Calculated properties

| Formula | Symmetry | Case | Functional | Remark | Result | measured |
|---|---|---|---|---|---|---|
| B2 CuY | - | - | r2SCAN+D4 | - | unit cell dimension a 3.451 Å | a = 3.477 Å (CsCl type) |
| hercynite (iron(II) aluminate) | - | - | HSEsol | - | calculated band gap Eg 3.34 eV | - |
| C15 ZrZn2 | Fd-3m | - | rVV10 | - | net magnetic moment μ 0.27 Bohr magnetons per atom | saturation moment per atom = 0.04 μB (ground state) |
| zirconium tin carbide MAX phase | - | - | vdW-DF2 | - | shear modulus of a randomly oriented polycrystal 68.4 GPa; E (polycrystalline average) 170 GPa; isotropic Poisson's ratio 0.243; C11 197 GPa; C12 63.2 GPa; C13 67.6 GPa | Young's modulus = 178 GPa (211 MAX phase) |
| tetragonal LaCuOS (lanthanum copper oxysulfide) | P4/nmm | on the r2SCAN structure | HSE06 hybrid DFT | - | calculated band gap Eg 2.88 eV | band gap = 3.14 eV (tetragonal, direct) |
| rocksalt caesium fluoride | - | on the r2SCAN structure | AFQMC | - | cohesive energy per atom 3.72 eV/atom | cohesive energy = 3.6 eV per atom (from formation heats) |
| cubic EuO (europium(II) oxide) | Fm-3m | - | r2SCANh | - | C33 208 GPa; C44 55.3 GPa; C66 55.3 GPa | C44 = 54.2 GPa (single crystal, 78 K, ultrasonic velocities) |
| orthorhombic Bi2ZnB2O7 (bismuth zinc oxyborate) | Pba2 | on the r2SCAN structure | r2SCAN with independent particles and HSE06's gap, at 589 nm | - | n 2.09; birefringence Δn 0.0429 | - |
| stibnite Sb2S3 | Pnma | - | RPBE | it relaxed far from the starting structure | heat of formation -0.23 eV/atom | formation enthalpy = -35.7 kcal/mol (291 K) |
| rhombohedral SrNa2GeS4 | R3c | on the r2SCAN structure | DD-r2SCANH with spin-orbit coupling | - | calculated smallest valence-to-conduction band separation at the same k-point 4.77 eV | optical gap = 3.8 eV (at an unstated temperature, from the absorption edge) |
| orthorhombic Ag2WO4 (silver tungsten oxide) | Pnn2 | - | optB88-vdW | - | calculated band gap Eg 1.35 eV | optical gap = 3.22 eV (at an unstated temperature, on a commercial sample) |
| trigonal Bi2Ba3TeO9 | P-3c1 | - | r2SCAN+D3 | - | calculated smallest valence-to-conduction band separation at the same k-point 2.72 eV | - |
| alpha-MoO3 | Pnma | - | vdW-DF3-opt2 | - | calculated smallest valence-to-conduction band separation at the same k-point 2.64 eV | MoO3 (orthorhombic alpha-MoO3, Pnma): smallest direct gap = 3.2 eV (nanostructure, diffuse reflectance spectroscopy) |
| cubic titanium(IV) bromide | - | - | vdW-DF-cx | - | unit cell dimension a 11.252 Å | a = 11.258 Å (diffraction) |
| hexagonal GaTi2 | P63/mmc | - | AM05 | - | average volume per atom 15.6 A^3/atom | volume = 16.15 Å³/atom (diffraction) |
| rocksalt hafnium mononitride | Fm-3m | - | BEEF-vdW | - | heat of formation -1.60 eV/atom | formation enthalpy = -369.4 kJ/mol (NaCl type) |
| CdO | Fm-3m | - | BLYP | - | frequency of the q = 0 transverse optical mode 204 cm⁻¹ | zone-centre TO phonon = 32.5 meV |
| tetragonal La2O2Te (lanthanum oxytelluride) | I4/mmm | on the r2SCAN structure | r2SCANh | - | calculated smallest valence-to-conduction band separation at the same k-point 3.18 eV | - |
| tetragonal CoF2 (cobalt difluoride) | P42/mnm | - | DFT (PBEsol) | - | calculated smallest valence-to-conduction band separation at the same k-point 0.36 eV | - |
| chiolite (Al3Na5F14) | - | on the r2SCAN structure | diffusion Monte Carlo | - | cohesive energy per atom 4.87 eV/atom | - |
| chalcopyrite copper gallium ditelluride | I-42d | - | optB86b-vdW | - | unit cell dimension a 6.050 Å; c-axis lattice parameter 12.078 Å | a = 6.016, c = 11.927 Å (chalcopyrite) |
| B1 lithium chloride | - | - | vdW-DF-cx | - | heat of formation -1.98 eV/atom | formation enthalpy = -408.27 kJ/mol (powder, 298.15 K, solution calorimetry) |
| monoclinic SmNaP2S6 | P21/c | on the r2SCAN structure | PBE0 | 4f levels left out | calculated smallest valence-to-conduction band separation at the same k-point 4.60 eV | - |
| tetragonal ZnSnSb2 (zinc tin antimonide) | I-42d | - | r2SCAN+rVV10, corrected for spin-orbit coupling | - | heat of formation -0.08 eV/atom | - |